Calculated properties

La<sub>2</sub>ZrTiO<sub>7</sub> (Cmc2<sub>1</sub>, #36) (-1% strain applied along the [100] axis) was studied in DFT-LDA, where its calculated smallest direct gap equals 3.192 eV.
CsInSe (Cmcm, #63) was studied in DFT (r2SCAN), where its formation energy equals -0.59 eV per atom.
Within SCAN, ordered Sc<sub>0.5</sub>Al<sub>0.5</sub>N (I4<sub>1</sub>/amd, #141) (remark: doubtful: it includes the strain energy of another functional's geometry) is found to have a formation energy of -1.70 eV per atom.
Within DFT-LDA, ordered AlSe<sub>0.5</sub>S<sub>0.5</sub> (P-6m2, #187) (constrained to the Ga<sub>2</sub>SeS lattice) (remark: without LO-TO splitting) is found to have a highest zone-center phonon frequency of 484 cm⁻¹.
Within DFT (PBE), Hf<sub>3</sub>SnO<sub>8</sub> (P-43m, #215) is found to have a density of 9.645 g/cm³, a mean distance to the nearest neighbour of 2.073 Å, a lattice constant a of 5.126 Å and a mean distance from the Sn site to its 4 nearest neighbours of 1.994 Å.
Within DFT (PBEsol), Ga<sub>2</sub>AlAsSb<sub>2</sub> (P3m1, #156) is found to have a formation energy of -0.17 eV per atom.
PbSiCSn (Cm, #8) (at a pressure of 1 GPa) was studied in DFT (r2SCAN), where its density of states within about 0.4 eV of the Fermi level equals 0.308 states/eV per atom.
Within PBEsol+U, rubidium tetrafluoroferrate(III) (RbFeF<sub>4</sub>) (P4/mmm, #123) is found to have a net magnetic moment of 0.00 μB per atom.
Within CHGNet 0.3.0+D3(BJ) (machine-learned potential), ordered Cd<sub>0.5</sub>Zn<sub>0.5</sub>S<sub>0.5</sub>Se<sub>0.5</sub> (P3m1, #156) (constrained to the HgZnSSe lattice) is found to have a lowest optical phonon at the zone centre (negative if imaginary) of 30.27 cm⁻¹.
PbSiGe2 (P-4m2) (+1% biaxial strain in the (001) plane, other dimensions held) was studied in DFT-LDA, where its density of states within about 0.2 eV of the Fermi level equals 0.047 states/eV per atom, its energy relative to the unstrained cell equals 2.200 meV/atom and its mean in-plane stress, positive in tension equals 1.388 GPa.
Within HSE06@PBE, Ba2ZrSnO6 (Fm-3m) is found to have a calculated band gap of 6.05 eV. As measured, BaZr0.5Sn0.5O3 (alloy, Pm-3m) has a band gap of 4.2 eV (UV-vis diffuse reflectance at room temperature).
Zr<sub>3</sub>Fe<sub>6</sub>Sn<sub>2</sub>C (P-3m1, #164) was studied in revPBE, where its density of states within about 0.4 eV of the Fermi level equals 0.697 states/eV per atom.
LiBiV4O12 (P-1) (at 7.5 GPa) was studied in LAK (remark: doubtful), where its mean electron effective mass equals 2.61 electron masses.
Within DFT (PBEsol), RuNiCuAl (P4mm, #99) ([001] axis strained by +2%, remaining dimensions unchanged) is found to have a mean distance to the nearest neighbour of 2.491 Å, a shortest distance from Ru to its first shell of neighbours of 2.560 Å and a longest distance from Ru to its first shell of neighbours of 2.916 Å.
ordered In<sub>0.625</sub>Ga<sub>0.375</sub>Te (C2, #5) ((100) plane strained biaxially by +0.8%) was studied in HSE06@PBE, where its calculated smallest direct gap equals 0.846 eV.
Within DFT (PBEsol), W<sub>7</sub>Ta (P-4m2, #115) is found to have a formation energy of 0.06 eV per atom.